First-principles data

wakefieldite (yttrium orthovanadate) / PET-OMAD-S (machine-learned potential) / mean κ$_{lat}$ (T = 300 K): 8.164 W/m-K / phonon thermal conductivity perpendicular to the c-axis at room temperature: 6.634 W/m-K / c-axis κ$_{lat}$ at room temperature: 11.22 W/m-K / average lattice thermal conductivity of the isotopically pure crystal at room temperature: 8.175 W/m-K [expt.: thermal conductivity = 7 W/(m K) (single crystal, along a, undoped, approximate literature average), thermal conductivity = 8.9 W/(m K) (in the basal plane, 295 K, quasi-one-dimensional flash method), thermal conductivity = 9.5 W/(m K) (single crystal, along c, undoped, approximate literature average)]